Computed values

crystal; space group; case; theory; remark; highest zone-center phonon frequency [cm⁻¹]; measured
ScRh2CuB; P4/mmm; -; GGA-PBEsol; without LO-TO splitting; 628; -
CdPbO3; R-3; on the lattice of CdSnO3; r²SCAN; without LO-TO splitting; 618; -
CdSiN2; I-42d; -; PET-OMAD-S (machine-learned potential); without LO-TO splitting; 881; -
cinnabar HgTe; -; -; HSE; without LO-TO splitting; 183; HgTe (zinc blende, F-43m): highest zone-centre phonon 116 cm⁻¹ (film, 1.5 K, resonant Raman scattering)
AlNbO4; P2_1/c; -; GGA-PBEsol; without LO-TO splitting; 848; -
ScInO2; P6_3/mmc; -; HSE03; without LO-TO splitting; 595; -
RbIO3; R3m; at the lattice parameters of CsIO3; GGA-PBEsol; without LO-TO splitting; 723; -
MgHfSiO5; Cc; -; GGA-PBEsol; without LO-TO splitting; 974; -